RbZn2BO3Cl2 [R32]; SevenNet-0 (machine-learned potential) (remark: without LO-TO splitting); maximum zone-center phonon frequency (no LO-TO splitting): 1211 cm⁻¹
ScGaN2 [P4/mmm], on the lattice of ScAlN2; GGA-PBEsol (remark: without LO-TO splitting); maximum zone-center phonon frequency (no LO-TO splitting): 606 cm⁻¹
LiGe2N3 [Cmc21]; GGA-PBEsol (remark: without LO-TO splitting); maximum zone-center phonon frequency (no LO-TO splitting): 855 cm⁻¹
hexagonal indium nitride, 3 GPa; PBE+D3 (remark: without LO-TO splitting); maximum zone-center phonon frequency (no LO-TO splitting): 559 cm⁻¹; vs measured: InN (F-43m): highest zone-centre phonon = 457 cm⁻¹ (film, Raman scattering)
hexagonal nickel(II) sulfide, +3.6% (0001) biaxial strain; MACE-MPA-0 (machine-learned potential) (remark: without LO-TO splitting); maximum zone-center phonon frequency (no LO-TO splitting): 253 cm⁻¹; vs measured: unstrained NiS (R3m): highest zone-centre phonon = 370 cm⁻¹ (Raman)
Co2Ni2Cu4Al7 [P3m1]; EAM (force field) (remark: without LO-TO splitting); maximum zone-center phonon frequency (no LO-TO splitting): 323 cm⁻¹
MgTe3 [P-421m]; PET-OMat-S (machine-learned potential) (remark: without LO-TO splitting); maximum zone-center phonon frequency (no LO-TO splitting): 224 cm⁻¹
BaPd2P2 [P4/mmm]; PET-OMat-S (machine-learned potential) (remark: without LO-TO splitting); maximum zone-center phonon frequency (no LO-TO splitting): 292 cm⁻¹
IrNiCu2 [P4mm]; GGA-PBEsol (remark: without LO-TO splitting); maximum zone-center phonon frequency (no LO-TO splitting): 270 cm⁻¹
AlI3O9 [P63]; r²SCAN (remark: without LO-TO splitting); maximum zone-center phonon frequency (no LO-TO splitting): 841 cm⁻¹
In4PAs2Sb [P3m1]; GFN1-xTB (tight binding) (remark: without LO-TO splitting); maximum zone-center phonon frequency (no LO-TO splitting): 329 cm⁻¹
LiLu4AlTe8 [F-43m]; MACE-MPA-0 (machine-learned potential) (remark: without LO-TO splitting); maximum zone-center phonon frequency (no LO-TO splitting): 297 cm⁻¹
lanthanum niobate (LaNbO4) [P-4m2]; SevenNet-0 (machine-learned potential) (remark: without LO-TO splitting); maximum zone-center phonon frequency (no LO-TO splitting): 631 cm⁻¹; vs measured: LaNbO4 (monoclinic fergusonite, C2/c): highest zone-centre phonon = 803.4 cm⁻¹ (powder, 300 K, Raman spectroscopy)
In3GaAl2Sb6 [P-4m2]; MACE-MPA-0 (machine-learned potential) (remark: without LO-TO splitting); maximum zone-center phonon frequency (no LO-TO splitting): 283 cm⁻¹
Fe2Co3Au3 [P-4m2]; EAM (force field) (remark: without LO-TO splitting); maximum zone-center phonon frequency (no LO-TO splitting): 228 cm⁻¹
Ta5WN6 [Cm]; PET-OMAD-S (machine-learned potential) (remark: without LO-TO splitting); maximum zone-center phonon frequency (no LO-TO splitting): 711 cm⁻¹
ScIn2AlN4 [P3m1], fixed ScIn2GaN4 cell; GGA-PBEsol (remark: without LO-TO splitting); maximum zone-center phonon frequency (no LO-TO splitting): 705 cm⁻¹
HgZn2S3 [P63mc]; Stillinger-Weber (force field) (remark: without LO-TO splitting); maximum zone-center phonon frequency (no LO-TO splitting): 456 cm⁻¹
Co2Pt2GeSi3 [Pm]; MACE-MPA-0 (machine-learned potential) (remark: without LO-TO splitting); maximum zone-center phonon frequency (no LO-TO splitting): 393 cm⁻¹
SiGe [P63/mmc], +2.4% axial strain along [11-20] at fixed cross-section; GFN1-xTB (tight binding) (remark: without LO-TO splitting); maximum zone-center phonon frequency (no LO-TO splitting): 376 cm⁻¹; vs measured: Si0.5Ge0.5 (diamond-type random alloy, Fd-3m): highest zone-centre phonon = 490 cm⁻¹ (film, 300 K, Raman scattering)
hcp Mg [P63/mmc], +2.25% uniaxial strain along [11-20], other dimensions held; DFT-LDA (remark: without LO-TO splitting); maximum zone-center phonon frequency (no LO-TO splitting): 260 cm⁻¹; vs measured: unstrained Mg (hcp, P63/mmc): highest zone-centre phonon = 241 cm⁻¹ (290 K, Γ3+ mode, from force-constant fit to measured phonon data)
Li3AuB4C4 [P2/m]; PET-MAD-S 1.6 (machine-learned potential) (remark: without LO-TO splitting); maximum zone-center phonon frequency (no LO-TO splitting): 1111 cm⁻¹
SnSi4Ge5 [I-4m2], -2.4% (001) biaxial strain; GGA-PBE (remark: without LO-TO splitting); maximum zone-center phonon frequency (no LO-TO splitting): 399 cm⁻¹
In3GaS4 [P3m1]; MACE-MPA-0+D3(BJ) (machine-learned potential) (remark: without LO-TO splitting); maximum zone-center phonon frequency (no LO-TO splitting): 311 cm⁻¹